Simulation summary

At the r²SCAN level, KNa₄CrO₄ [Pmn2₁, no. 31] shows a magnetic moment per atom of 0.30 μB per atom.
According to PET-OMat-S (machine-learned potential), VMnAl₂B₂ [Amm2, no. 38] (under biaxial strain of +2% in the (001) plane, other dimensions fixed) has an E_strained − E_unstrained of 9.909 meV atom⁻¹ and a mean in-plane stress (negative in compression) of 7.358 GPa.
At the HSE level, MgSnO₂ [P4mm, no. 99] shows a calculated electronic band gap of 2.23 eV.
According to GGA-PBEsol, YSi₂NbO₈ [I4̄, no. 82] (-0.75% equibiaxial strain in (100)) (remark: doubtful: the k-points may have missed a band edge, or a crossing of bands) has an electron band mass of 4.87 mₑ.
According to rigid-ion Morse (force field), SnGe₂SiO₈ [Imm2, no. 44] has a Hill-averaged shear modulus GH of 74.65 GPa and a Young's modulus (Voigt–Reuss–Hill average) of 204.6 GPa.
According to r²SCAN, TiSi₃O₈ [P4̄m2, no. 115] (-1% uniaxial deformation along [001]) (remark: doubtful) has an electron band mass of 3.70 mₑ.
At the LDA level, cubic barium titanate [Pm3̄m, no. 221] (-1% uniaxial deformation along [001]) (remark: doubtful: the differences between the cells may be largely numerical noise or rounding) shows a hole effective mass (harmonic mean over directions) of 1.070 mₑ.
According to GGA-PBEsol, lanthanum copper oxyselenide [P4/nmm, no. 129] has a calculated Eg (direct) of 1.452 eV. When it is measured, the band gap is 2.82 eV.